Simulation summary

Q: What does PW91 give for orthorhombic ZrTiC2 (space group Pmmn, orthorhombic) (remark: doubtful: it includes the strain energy of another functional's geometry)?
A: The formation energy is -0.87 eV per atom.

Q: What does PET-OMAD-S (machine-learned potential) give for orthorhombic TiRuNi2Si8 (space group Cmmm, orthorhombic) (8 GPa)?
A: The volume is 13.4 Å³ per atom.

Task: estimate the rev-vdW-DF2 result for rhombohedral GePb2C2 (space group R3m, rhombohedral).
Answer: density of states within about 0.2 eV of the Fermi level 0.364 states/eV per atom

Q: What does PBE+U give for MnCo2Zn7O10 (space group P3m1)?
A: The net magnetic moment is 0.25 μB per atom.

Q: What does LAK give for Ru3RhAl4 (space group Im-3m) (remark: doubtful)?
A: The density of states within about 0.4 eV of the Fermi level is 0.577 states/eV per atom.

Task: estimate the r²SCAN result for cubic MgCdIn4S8 (space group F-43m, cubic).
Answer: volume 22.9 Å³ per atom

Task: estimate the WC result for rhombohedral CuTiO2 (space group R-3m, rhombohedral) (remark: without LO-TO splitting).
Answer: highest zone-center phonon frequency 682 cm⁻¹

Task: estimate the PET-OMat-S (machine-learned potential) result for monoclinic TaW7 (space group P2/m, monoclinic) (uniaxial strain ∥ [001]: -2.25%).
Answer: energy relative to the unstrained cell 8.968 meV/atom and uniaxial stress, positive in tension -7.879 GPa

Q: What does HSE03 give for a sheet of ReSSe (remark: doubtful: this k-mesh is coarse for a metal)?
A: The work function is 4.57 eV.

Task: estimate the r2SCAN+D3(BJ) result for tetragonal SnZnO2 (space group P4mm, tetragonal) (4 GPa).
Answer: lattice constant a 3.817 Å, lattice constant c 11.56 Å, density 6.394 g/cm³, mean distance to the nearest neighbour 2.073 Å, shortest distance from Sn to its first shell of neighbours 2.197 Å and longest distance from Sn to its first shell of neighbours 2.231 Å

Task: estimate the SevenNet-l3i5 (machine-learned potential) result for trigonal BeCu3O4 (space group P3m1, trigonal).
Answer: lowest optical phonon at the zone centre (negative if imaginary) 29.07 cm⁻¹

Task: estimate the r2SCAN0 result for rhombohedral lithium bismuthate (space group R-3, rhombohedral) (at the lattice parameters of LiNbO3).
Answer: calculated smallest direct gap 4.199 eV
As measured, unstrained LiBiO3 (Pccn) has an optical gap of 1.7 eV (diffuse reflectance).

Task: estimate the SevenNet-l3i5 (machine-learned potential) result for trigonal ScGaN2 (space group P3m1, trigonal).
Answer: formation energy -1.03 eV per atom

Task: estimate the GGA-PBE result for monoclinic HfTi3Ge2Si6 (space group P2, monoclinic) (12 GPa).
Answer: calculated band gap 0.00 eV

Task: estimate the LAK result for cubic Cs2RbAsBr6 (space group Fm-3m, cubic) ((001) biaxial strain, ε = +1.5%).
Answer: mean electron effective mass 0.52 electron masses

Q: What does GGA-PBE give for monoclinic ScAlSi2O7 (space group C2, monoclinic) (remark: doubtful: it includes the strain energy of another functional's geometry)?
A: The formation energy is -2.97 eV per atom.

Q: What does MACE-MPA-0 (machine-learned potential) give for monoclinic Au5Cu3Sn8 (space group C2/m, monoclinic)?
A: The lowest optical phonon at the zone centre (negative if imaginary) is 26.20 cm⁻¹.

Task: estimate the r²SCAN result for alpha-Ti3C2Si (ε = +1% along [1-100], all other strain components zero).
Answer: calculated band gap 0.00 eV
Measurements on unstrained Ti3C2Si (P63/mmc) find a band gap of 0 eV (a metal, no gap).

Task: estimate the MACE-MPA-0 (machine-learned potential) result for tetragonal SrPbRu2O6 (space group I-42m, tetragonal).
Answer: volume 12.7 Å³ per atom

Task: estimate the GGA-PBEsol result for monoclinic HfW2MoO8 (space group P2/m, monoclinic).
Answer: mean distance from the Mo site to its 6 nearest neighbours 2.048 Å

Task: estimate the GGA-PBE result for rhombohedral TaSi7C8 (space group R3m, rhombohedral).
Answer: density 4.475 g/cm³, mean distance to the nearest neighbour 1.913 Å, lattice constant a 3.127 Å, lattice constant c 62.28 Å and mean distance from the Ta site to its 4 nearest neighbours 2.073 Å

Task: estimate the GGA-PBEsol result for cubic nickel indium sulfide (space group Fd-3m, cubic) (uniaxial strain ∥ [111]: -2.25%).
Answer: lattice constant a 10.34 Å, density 5.006 g/cm³, mean distance to the nearest neighbour 2.315 Å, shortest distance from S to its first shell of neighbours 2.189 Å, longest distance from S to its first shell of neighbours 2.206 Å and mean transverse strain 0.715 %
Experimentally, unstrained NiIn2S4 (spinel, Fd-3m) has a = 10.464 Å and a density of 4.71 g/cm³ (298 K).

Task: estimate the GGA-PBE result for rhombohedral Au6CdZrSe6 (space group R3, rhombohedral).
Answer: volume 27.0 Å³ per atom

Task: estimate the SCAN result for TiVO4 (space group Pmn21).
Answer: largest spin moment on one atom 0.932 μB

Q: What does DFT-LDA give for rhombohedral SnSi3 (space group R-3m, rhombohedral)?
A: The volume is 24.2 Å³ per atom.

Q: What does r²SCAN give for β-potassium carbonate (space group C2/c, monoclinic) (uniaxial strain ∥ [010]: +1%)?
A: The longest distance from O to its first shell of neighbours is 1.298 Å and the mean transverse strain is -0.376 %.

Q: What does GGA-PBE give for trigonal W2Ta (space group P-3m1, trigonal) (at the lattice parameters of W2Mo)?
A: The density of states within about 0.2 eV of the Fermi level is 0.422 states/eV per atom.

Task: estimate the PET-OMat-S (machine-learned potential) result for hexagonal CoFe (space group P-6m2, hexagonal).
Answer: formation energy 0.07 eV per atom

Task: estimate the GGA-PBEsol result for Ti3Mo3SiGe2 (space group P-62m).
Answer: volume 15.3 Å³ per atom

Q: What does GGA-PBE give for CoNi3Si8 (space group C2/m) (+1.5% uniaxial strain along [010], other dimensions held)?
A: The density of states within about 0.4 eV of the Fermi level is 0.201 states/eV per atom.

Q: What does optB86b-vdW give for tetragonal SrPbNb2O6 (space group P4/mmm, tetragonal) ((001) biaxial strain, ε = +3%)?
A: The density of states within about 0.2 eV of the Fermi level is 0.334 states/eV per atom, the energy relative to the unstrained cell is 25.21 meV/atom and the mean in-plane stress, positive in tension is 9.896 GPa.

Task: estimate the DFT-LDA result for ZrNbN2 (space group P4/mmm).
Answer: density 8.034 g/cm³, mean distance to the nearest neighbour 2.221 Å, lattice constant a 3.142 Å, lattice constant c 4.441 Å and shortest distance from Nb to another atom 2.221 Å